Simulation summary

In3Ga2AlN6 [Cm]; PET-OMat-S (machine-learned potential); G<sub>Hill</sub> 74.80 GPa; modulus of elasticity (Hill average) 190.9 GPa
NbMo<sub>2</sub> [P-3m1]; DFT-PBE; DOS within ~0.2 eV of E<sub>F</sub> 0.558 states/eV per atom
zinc-blende AlAs [F-43m], (110) surface, 4.1 Å film; PBEsol+D3; valence band maximum below the vacuum level 5.53 eV [lab value: AlAs (F-43m): ionisation energy 6 eV]
TaSe<sub>2</sub> (tantalum(IV) selenide) [P6<sub>3</sub>/mmc], atomically thin sheet, 4 layers; optB88-vdW; electron work function 5.57 eV [lab value: TaSe2 (P63/mmc): work function 5.5 eV (film, 4 layers, in-situ ultraviolet photoemission)]
WSSe [Cm], neutral S-on-Se antisite (site 1 of 4), 24-atom cell, from the pure elements; PET-OMat-S+D3(BJ) (machine-learned potential); formation energy E<sub>f</sub> -0.57 eV
In<sub>2</sub>SeS [R3m], atomically thin sheet, 4 layers; PBE+D3(BJ) (remark: doubtful); CBM depth below vacuum 5.20 eV
TiAl4 [C2/m]; PET-OMAD-S (machine-learned potential); volume per atom 16.2 Å³/atom
L12 PdCu<sub>3</sub>; DFT-PBE; a-axis length 3.714 Å; theoretical density 9.627 g cm⁻³; average nearest-neighbor distance ⟨d<sub>NN</sub>⟩ 2.626 Å; minimum distance between any two atoms 2.626 Å [lab value: a = 3.65 Å (L1_2)]
Si<sub>3</sub>GeO<sub>8</sub> [C2], neutral missing Si atom (site 2 of 2), 24-atom cell, from the pure elements; MACE-MPA-0 (machine-learned potential); formation energy E<sub>f</sub> 16.01 eV
In3PAsSb, (100) film, about 9 Å thick ({100} on the underlying tetragonal axes), with Bi for the outermost As; DFT-PBEsol; valence band maximum below the vacuum level 4.25 eV
TiSi (titanium monosilicide), (100)-oriented slab, about 7 Å thick, with Hf for the outermost Ti; r2SCAN+rVV10; electron work function 3.70 eV
MoCrC2 [P-3m1], (10-10) surface, 7.3 Å film; DFT-PBE (remark: doubtful); electron work function 4.55 eV
Ni<sub>2</sub>SbPS<sub>6</sub> [P31m]; DFT-HSE06; calculated band-gap energy 0.00 eV
trigonal tellurium [P3<sub>1</sub>21], (10-11) slab, 9.5 Å film; HSE03 (remark: doubtful: the step to a band edge, which was taken from another method's bands, may not hold here); valence band maximum below the vacuum level 4.75 eV [lab value: Te (P3121): ionisation energy 4.9 eV (sum of gap and electron affinity)]
TaPtSe<sub>4</sub> [P-3m1]; optB88-vdW; DOS within ~0.4 eV of E<sub>F</sub> 0.336 states/eV per atom
Fe<sub>3</sub>Co, (010)-oriented slab, about 8 Å thick ({110} on the underlying cubic axes); DFT-r2SCAN; electron work function 4.89 eV